crystal & symmetry & system & theory & remark & result & lab value \\
\hline
CdZn3O4 & Pmn21 & - & MS-B86bl & - & theoretical largest E$_{g}$ near the Fermi energy 0.511 eV; theoretical HOMO-LUMO gap 0.511 eV & CdZn3O4 (alloy, P63mc): band gap = 2.46 eV (film, near-band-edge luminescence) \\
monoclinic HfGeO$_{4}$ & C2/c, no. 15 & substitutional rhodium on the germanium site (Rh$_\text{Ge}$), 1 in 4 & M11 & doubtful & theoretical largest E$_{g}$ near the Fermi energy 7.858 eV & - \\